DFT results

SCAN gives tetragonal Ga2Ca3O6 (space group I4/mmm) (under uniaxial strain of +1% in the [100] direction) a volume of 12 Å³ per atom.
MACE-MPA-0 (machine-learned potential) gives monoclinic In2Ag6Ni3 (space group C2/m) a volume of 16 Å³ per atom.
vdW-DF-cx gives rhombohedral potassium niobium oxide (space group R3m) a volume of 13 Å³ per atom. Measurements on KNbO3 (P4mm) find a volume of 12.98 Å³/atom (diffraction).
DFT-PBEsol gives hexagonal HfN (hafnium mononitride) (space group P-62m) (-3% biaxial strain parallel to (0001)) a volume of 12 Å³ per atom. When unstrained HfN (Fm-3m) is measured, the volume is 11.53 Å³/atom (diffraction).
OFR2 gives cubic Al4Ni3Pt (space group Im-3m) a volume of 12 Å³ per atom.
r2SCAN+D3(BJ) predicts that tetragonal Cu3NS4 (space group I-42m) has a volume of 15 Å³ per atom.
PET-OMat-S (machine-learned potential) gives rhombohedral AlCuSeTe (space group R3m) a volume of 25 Å³ per atom.
OFR2 predicts that hexagonal CuSi (space group P6_3/mmc) has a volume of 17 Å³ per atom.
rev-vdW-DF2 gives trigonal Pb2ZnPt2 (space group P-3m1) a volume of 22 Å³ per atom.
DFT-r2SCAN predicts that hexagonal In5AuY3 (space group P-62m) has a volume of 25 Å³ per atom.
MACE-MPA-0 (machine-learned potential) gives CaCu2O3 (space group Cmmm) a volume of 12 Å³ per atom.
DFT-r2SCAN predicts that orthorhombic VNiO4 (space group Imma) (+1.2% biaxial strain parallel to (001)) has a volume of 10 Å³ per atom.
DFT-HSE06 gives monoclinic RhAgSi2 (space group P2_1/m) (remark: doubtful) a volume of 16 Å³ per atom.
PBEsol+D3(BJ) gives tetragonal GeS2 (germanium(IV) sulfide) (space group P4_2/nmc) (pressurized to 1 GPa) (remark: doubtful: it relaxed to a cell whose proportions differ from the given one's by over 8%) a volume of 20 Å³ per atom. In the lab, GeS2 (I-42d) at ambient pressure shows a volume of 22.88 Å³/atom (diffraction).
r2SCAN+D3(BJ) gives W2ReS4Se2 (space group Cm) (at 4 GPa) a volume of 17 Å³ per atom.
DFT-r2SCAN gives tetragonal La2SmO4Cl (space group P4/mmm) a volume of 19 Å³ per atom.
PET-MAD-S 1.6+D3(BJ) (machine-learned potential) gives trigonal IrLi2AgH6 (space group P-3m1) (+0.5% biaxial strain parallel to (0001)) a volume of 10 Å³ per atom.
DFT-PBEsol gives Ta3CoAu2Zn6 (space group Cmmm) (remark: not the ground state) a volume of 15 Å³ per atom.
rVV10 gives orthorhombic C4H10N2O2 (space group Pnma) a volume of 9 Å³ per atom. Experiment gives it a volume of 10.03 Å³/atom (293 K, diffraction).
EAM (force field) predicts that orthorhombic Pt2NiCo21 (space group Immm) has a volume of 11 Å³ per atom.
DFT-PBEsol predicts that trigonal Hg5Cd3S4Se4 (space group P3m1) has a volume of 27 Å³ per atom.
DFT-PBEsol predicts that orthorhombic SrHfO3 (strontium hafnate) (space group Cmcm) (under uniaxial strain of -2% in the [100] direction) has a volume of 20 Å³ per atom.
BEEF-vdW gives monoclinic C3H6NSb (space group C2/c) (pressurized to 2 GPa) a volume of 11 Å³ per atom. In experiments on C3H6NSb (C2/c) at ambient pressure, the volume is 12.48 Å³/atom (173 K, diffraction).
DFT (LDA) gives hexagonal MnSe (manganese(II) selenide) (space group P6_3/mmc) (remark: not the ground state) a volume of 15 Å³ per atom. In experiments on MnSe (P63mc), the volume is 24.70 Å³/atom (diffraction).
PET-OMAD-S (machine-learned potential) gives tetragonal Cd4AuPt3 (space group P4/mmm) a volume of 17 Å³ per atom.
DFT-PBEsol gives orthorhombic AlGa5Co6 (space group Cmmm) a volume of 11 Å³ per atom.
DFT-PBEsol gives rhombohedral Bi2Se3 (bismuth triselenide) (space group R-3m) (pressurized to 2 GPa) a volume of 26 Å³ per atom. Experimentally, Bi2Se3 (R-3m) at ambient pressure has a volume of 28.38 Å³/atom (diffraction).
DFT-PBEsol predicts that Nb2AsP (space group Cm) has a volume of 16 Å³ per atom.
EAM (force field) predicts that monoclinic Al4Cu2W3 (space group C2/m) has a volume of 16 Å³ per atom.
DFT-r2SCAN predicts that NbCu (space group P4/mmm) has a volume of 15 Å³ per atom.
DFT (LDA) predicts that trigonal Ga2SSe2 (space group P-3m1) has a volume of 20 Å³ per atom.
r2SCAN+SOC gives φ-AgIn2 (space group I4/mcm) (+1.5% uniaxial strain along [001]) a volume of 23 Å³ per atom. When unstrained AgIn2 (I4/mcm) is measured, the volume is 22.17 Å³/atom (diffraction).